Crystal	Space group	System	Functional	Remark	Result	experiment
Ni2Cu3Al5 intermetallic	Cm	(010) slab, 4.0 Å film	r²SCAN	-	work function 4.6 eV	-
BaMn2P2 (barium manganese phosphide)	I4/mmm	Se_P center, 1 in 10	revPBE	doubtful: it includes the strain energy of another functional's geometry	substitution energy 0.6 eV	-
ordered Hf0.5Zr0.5O2(010) surface	Cmmm	10.4 Å film	GGA-PBE	-	electron affinity 4.1 eV	-
C1 Si3	P3m1	V_C^{×} center (site 2 of 2), under -0.5% of biaxial strain in the (0001) plane, 32-atom cell	GGA-PBEsol	doubtful: a label or description may not fit the structure that was computed	mean outward shift of the defect site's first shell of neighbours -0.259 Å	-
HfNbZrTiO8	Pm	-	GGA-PBEsol	-	computed band gap 0.0 eV	-
La12AlGaAs2 (lanthanum aluminum gallium arsenide)	I4/mmm	-	GGA-PBE	-	formation energy -0.4 eV/atom	-
MnFe2Co intermetallic	P4mm	(110) slab, 5.9 Å film	MEAM (force field)	-	surface energy 2.0 J/m2	-
KYS2 (potassium yttrium sulfide)	R-3m	(11-20) slab, 4.1 Å film	SCAN	-	ionization potential 5.6 eV	-
Br1 Mg2 P1(11-20) surface	R3m	12.7 Å film	PET-MAD-S 1.6 (machine-learned potential)	-	surface energy 0.4 J/m2	-
InScZnO4 (indium scandium zinc oxide)	R3m	(11-20) slab, 8.5 Å film	PBE0	-	computed band gap 4.2 eV	-
Sb2 Se2 Te1	R3m	-	DFT-LDA	-	volume 28 Å³/atom	volume 28.79 Å³/atom (diffraction)
Co	Fm-3m	-	rSCAN	-	magnetic moment 1.8 μB/atom	saturation moment per atom 1.751 μB (β)
2H delafossite CuGaO2	-	-	HSE	-	computed smallest direct gap 3.567 eV	CuGaO2 (Pna21): optical gap 1.47 eV (at an unstated temperature, by diffuse reflectance, on a powder)
Al1 As1 Ga1 Sb1	P3m1	-	SevenNet-l3i5 (machine-learned potential)	-	volume 27 Å³/atom	-
TaNb3N4	Pmm2	neutral Nb vacancy (site 1 of 3), 32-atom cell, from the pure elements	GGA-PBEsol	-	formation energy 3.8 eV	-
ordered Al0.5Ga0.5N	P3m1	Zn_Ga center, 1 in 9	r²SCAN	doubtful: the moment doesn't fit the electron count, so bands are partly filled on this k-mesh	net spin moment of the cell 0.851 μB; largest spin moment on one atom 0.123 μB	-